Computed values

compound  symmetry  method  result  expt.
(101̄1) TiWC₂ surface  R3m, no. 160  r2SCAN  E_surf 3.1 J/m²  -
HfTa₃Sn₂C₃  P3m1, no. 156  r2SCAN+rVV10  magnetic moment per atom 0.0 μB per atom  -
(105) Au₂InAlS₄ surface  I4̄2m, no. 121  r2SCAN+rVV10  E_surf 0.3 J/m²  -
Mg10Zn10W6ON24Te  P3  r2SCAN  ion-clamped dielectric constant (r²SCAN) 5.58  -
AgRu(SO₄)₂  C2/m, no. 12  r2SCAN  density ρ 4.37 g cm⁻³; E_compound − E_competing phases -9 meV/atom; cohesive energy 4.31 eV per atom  -
cubic spinel zinc thioaluminate  -  HSE06  computed bandgap 3.5 eV  band gap = 3.42 eV (spinel)
HgCd₂S₃  Cc, no. 9  r2SCAN+rVV10  shear modulus of elasticity 15 GPa; modulus of elasticity in tension 42 GPa  -
Co₄Si₃P  R3, no. 146  r2SCAN  compression modulus 232 GPa  -
Ca3Pd4Pb13  Pm-3n  r2SCAN  lowest Γ-point optical vibrational wavenumber -9 cm^-1; highest Γ-point phonon frequency without LO–TO splitting 144 cm^-1  -
Bi₂TiO₅  Cmc2₁, no. 36  r2SCAN  atomic volume 16 Å3/atom  -
MgCd₂ZnGe₄N₈  P4̄, no. 81  HSE06+D3  computed bandgap 2.9 eV  -
orthorhombic CuS  Cmcm  r2SCAN  atomic volume 17 Å3/atom  volume = 16.71 Å³/atom (8 K, diffraction)